First-principles data

| Crystal | Symmetry | Case | experiment | Functional | Mean atomic volume [Å³/atom] |
|---|---|---|---|---|---|
| orthorhombic SiS2 | Ibam | -1.5% uniaxial strain along [100] | unstrained SiS2 (Ibam): volume 24.65 Å³/atom (diffraction) | HSE06+D3 | 25.9 |
| CuAlS2 | P63/mmc | - | CuAlS2 (I-42d): volume 18.57 Å³/atom (diffraction) | r2SCAN+D3(BJ)-ATM | 18.3 |
| TaNb₃CN | Imm2, no. 44 | - | - | r2SCAN meta-GGA | 13.9 |
| La2Ni8AlSi | Immm | - | - | DFT (PBEsol) | 14.1 |